Computed values

| Formula | Space group | Case | Method | Remark | Result | experiment |
|---|---|---|---|---|---|---|
| K2TaBiO6 | P4/mmm | at a pressure of 4 GPa | vdW-DF-cx | doubtful | density of states N(E) averaged over approximately EF ± 0.2 eV 0.207 states/eV per atom | - |
| LuLaIr6B4 | P6/mmm | - | PBE | - | lattice constant a 5.472 Å; c 6.375 Å; crystallographic density Dx 15.17 g/cc; average nearest-neighbor distance ⟨dNN⟩ 2.381 Å; shortest B nearest-neighbour distance 2.216 Å; longest B–neighbour distance in the first coordination sphere 2.272 Å | - |
| Ca2Co3P4 | I4/mmm | - | PBE | - | lattice constant a 3.802 Å; c 38.49 Å | - |
| K2Se3 | Cmc21 | - | HSE06@PBE | - | calculated band gap Eg 1.29 eV | - |
| PbHgSeTe | P3m1 | - | PBE | - | volume per atom 39.2 Å³/atom | - |
| CdBe4SSe4 | Imm2 | - | PBE | - | enthalpy of formation -0.75 eV atom⁻¹ | - |
| CuCl | - | sheet | PBEsol | - | valence band maximum below the vacuum level 5.65 eV | - |
| germanium | Pm-3m | at a pressure of 10 GPa | PBEsol | - | elastic stiffness c44 9.12 GPa | - |
| Mo3ReS8 | Imm2 | uniaxial strain ∥ [100]: +1.5% | GFN1-xTB (tight binding) | doubtful: it relaxed to a cell whose proportions differ from the given one's by over 8% | volume per atom 17.9 Å³/atom | - |
| ordered Mg0.5Zn0.5SnO3 | Cm | - | MACE-MPA-0+D3(BJ) (machine-learned potential) | - | volume per atom 12.1 Å³/atom | - |
| Hf2ZrO6 | P-3m1 | - | r2SCAN | - | harmonic mean of the directional hole effective masses 0.711 mₑ | - |
| MgZn2O3 | P6_3mc | - | PBE | - | calculated band gap Eg 1.58 eV | MgZn2O3 (alloy, P63mc): band gap = 3.99 eV (film, optical transmission) |
| Cu3Au-type HfRh3 | - | biaxially strained by -1.2% in the (001) plane | rev-vdW-DF2 | without LO-TO splitting | highest phonon wavenumber at q = 0 (without LO–TO splitting) 213 cm-1 | - |
| PtNiO4 | C2/m | -3% biaxial strain in the (100) plane, other dimensions held | PBE+D3(BJ) | - | average nearest-neighbor distance ⟨dNN⟩ 1.901 Å; shortest O nearest-neighbour distance 1.869 Å; longest O–neighbour distance in the first coordination sphere 2.005 Å | - |
| HfTi3Si4 | Pmc21 | - | r2SCAN | - | density of states N(E) averaged over approximately EF ± 0.4 eV 0.356 states/eV per atom; energy relative to the P21/m ordering 2.807 meV/atom | - |
| La2PdPtSi4 | Amm2 | - | MACE-MPA-0 (machine-learned potential) | - | lowest ω_opt(Γ) (< 0 if imaginary) 40.37 cm-1 | - |
| chalcopyrite cadmium tin diarsenide | - | - | revPBE | - | GH 21.82 GPa; isotropic Young's modulus in the Voigt–Reuss–Hill (VRH) scheme 56.45 GPa; elastic stiffness c11 65.70 GPa; elastic stiffness c12 37.23 GPa; elastic stiffness c13 35.58 GPa; elastic stiffness c33 62.49 GPa | Young's modulus = 75 GPa |
| ordered CdS0.5Se0.375Te0.125 | Pm | uniaxial strain ∥ [001]: +1% | PBE | - | strain energy Es 0.496 meV/atom; uniaxial stress (tension positive) 0.561 GPa | - |
| IrPd2NiGe4 | Pm | - | r2SCAN+rVV10 | doubtful: it includes the strain energy of another functional's geometry | enthalpy of formation -0.38 eV atom⁻¹ | - |
| indium(II) telluride | - | 2D sheet | PBE | - | EA 3.71 eV | - |
| CaFe2HfO6 | R32 | - | WC | doubtful: it includes the strain energy of another functional's geometry | enthalpy of formation -2.39 eV atom⁻¹ | - |
| ScYN2 | P2/m | - | r2SCAN | - | calculated band gap Eg 0.38 eV | - |
| PbH4 | Cmcm | - | PBEsol | - | crystallographic density Dx 6.136 g/cc; average nearest-neighbor distance ⟨dNN⟩ 1.120 Å; lattice constant a 4.247 Å; cell parameter along the b axis 11.43 Å; c 4.712 Å; average nearest-neighbor distance at the 3-coordinate Pb site 2.820 Å | - |
| Ba2ScNbO6 | P4/mmm | - | PBE | - | enthalpy of formation -3.07 eV atom⁻¹ | - |
| copper iron tin sulphide | I-42m | uniaxial strain ∥ [110]: +3% | LDA | - | calculated band gap Eg 0.00 eV | unstrained Cu2FeSnS4 (tetragonal stannite, I-42m): band gap = 1.32 eV (powder, UV-Vis-NIR absorption) |
| CoAg | R-3m | at a pressure of 3 GPa | PBE | - | density of states at the Fermi level 0.968 states/eV per atom; avg. Fermi velocity vF 3.622 10⁵ m/s; electron spin polarization in an energy window around EF -71.36 %; largest single-site spin moment (m_max) 1.801 μB | - |
| cubic SrTiO3 | Pm-3m | at 6 GPa | PBEsol | - | calculated band gap Eg 1.86 eV | SrTiO3 (Pm-3m) at ambient pressure: band gap = 3.2 eV (bulk) |
| TaWMo2N2 | P2_1/m | - | r2SCAN | doubtful: it includes the strain energy of another functional's geometry | enthalpy of formation -0.53 eV atom⁻¹ | - |
| Ga2AlP2As | P3m1 | - | PBE | - | enthalpy of formation -0.45 eV atom⁻¹ | - |
| Mg3Zn4O7 | R3m | biaxially strained by -1% in the (11-20) plane | PBE | - | strain perpendicular to the (11-20) plane 0.869 % | - |
| zirconium(III) nitride | P6_3/mmc | biaxially strained by -0.8% in the (0001) plane | PBEsol | - | lowest ω_opt(Γ) (< 0 if imaginary) 183.9 cm-1 | - |
| ThCr2Si2-type LaPd2As2 | - | in the SrPd2As2 lattice | PBE | - | density of states N(E) averaged over approximately EF ± 0.2 eV 0.346 states/eV per atom; directionally averaged bare plasma frequency 4.159 eV; unscreened plasma energy in the basal plane 3.725 eV; ωp ∥ c 4.913 eV; bulk resistivity × MFP, directional mean 18.10 10⁻¹⁶ Ω m²; in-plane ρλ product 22.61 10⁻¹⁶ Ω m² | - |